DFT results

formula & space group & system & functional & remark & result & lab value \\
\hline
ZrRu$_{2}$SiC & Cmcm & - & DFT-r2SCAN & - & net moment 0.0 μB/atom & - \\
crystal of SnS with sodium doping of 10^19.95 per cm³, thermally annealed at 350 °C following 700 °C growth at anion share 1 under hydrogen at 10^−4 bar & - & - & VASP (PBEsol) & hydrogen from H2 or its compound with the anion, whichever gives it the lower chemical potential; in holes, at the solubility limit & log10 of the doping limit per cm³ 20.74 & - \\
Ni$_{2}$RuZnGa$_{2}$ & Cmmm & (131)-oriented surface & RPBE & - & adsorption energy of H by RPBE -0.49 eV; adsorption energy of CH3 by RPBE 0.86 eV; adsorption energy of H less that of CH3 by RPBE -1.35 eV & - \\
Gd2ThC2I & P-3m1 & - & DFT-r2SCAN & - & theoretical band gap 0.0 eV & - \\
CsGdO2 & R-3m & - & DFT-r2SCAN & - & density 6.99 g/cm³; energy above competing phases -45 meV/atom; cohesive energy 5.40 eV/atom & - \\
Hf$_{5}$N$_{6}$ & R$\bar{3}$m & - & DFT-r2SCAN & - & density 11.37 g/cm³; cohesive energy 7.25 eV/atom; states at Fermi level 0.159 per eV per atom & - \\
CeNi$_{4}$In & F$\bar{4}$3m & - & DFT-r2SCAN & - & net moment 0.1 μB/atom & - \\
Y$_{2}$TeS$_{2}$ & C2/c & - & r2SCAN+rVV10 & - & energy of formation -2.1 eV/atom & - \\
ZnTe:P (N_P = 10^17.9 cm⁻³, T$_{growth}$ = 1000 °C, anion share = 0.1) & - & - & VASP (PBEsol) & in holes, at the solubility limit & log10 of the doping limit per cm³ 20.41 & - \\
CsCuAu$_{2}$S$_{2}$ & P$\bar{3}$1m & interstitial hydrogen atom & the study of a defect (r2SCAN+rVV10, against HSE06's band edges) & - & defect's formation energy in mid-gap, under the growth that favours it 1.98 eV; formation energy of interstitial H⁺ at the valence-band top 1.07 eV & - \\
Ge:Al (N_Al = 10^18.9 cm⁻³, T$_{growth}$ = 400 °C) & - & - & VASP (PBEsol with hybrid band edges) & in holes, at the solubility limit & log10 of the doping limit per cm³ 19.70 & - \\
Mn3InC & Pm-3m & - & DFT-PBEsol & - & largest atomic moment 1.28 μB; magnetisation 0.86 T; size of the spin polarisation at Fermi level 38 %; lead of parallel spins over the best other order 12 meV per magnetic atom & - \\
Au$_3$BaSi$_3$Th$_2$ & P$\bar{6}$m2 & - & DFT-PBE & - & energy of formation -0.7 eV/atom & - \\
spinel Li$_{2}$ZnCl$_{4}$ & - & - & DFT-r2SCAN & - & volume 20 Å³/atom & volume = 19.77 Å³/atom (diffraction) \\
NaZr$_{2}$Pt$_{3}$ & Cmcm & (010)-oriented surface & r2SCAN+rVV10 & - & surface energy 0.5 J/m2 & - \\
L21 LaAu$_{2}$In & - & (100)-oriented surface & DFT-PBE & - & surface energy 0.9 J/m2 & - \\